First-principles data

Formula  Space group  Theory  Remark  Result  lab value
strontium pyrotantalate  P2_1/c  DFT-r2SCAN  -  volume per atom 13.9 Å³ per atom  Sr2Ta2O7 (Cmc21): volume = 13.84 Å³/atom (diffraction)
C15 NaPt2 (311) surface  -  DFT-r2SCAN  -  workfunction 4.42 eV  -
ordered K1.5Na0.5PO3F (10-11) surface  P-3m1  DFT-r2SCAN  perhaps lowered by a distortion  γ_surf 0.38 J m-2  -
rhombohedral aluminum carbide  -  r2SCANh  -  magnetic moment 0.00 μ_B/atom  -
In2Ti2O7  C2/m  DFT-HSE06  -  calculated Eg (direct) 4.86 eV  -
CaSnSe2  P4/mmm  r2SCAN+rVV10  -  density ρ 4.98 g/cm^3; energy relative to the most stable decomposition products 24 meV/atom; cohesion energy 4.15 eV/atom; DOS at EF 0.00 per eV per atom  -
mercury(II) molybdate (111) surface  C2/c  DFT-r2SCAN  -  γ_surf 0.31 J m-2  -
CaNiGeN  P4/nmm  DFT-r2SCAN  -  calculated VBM–CBM gap 0.00 eV  -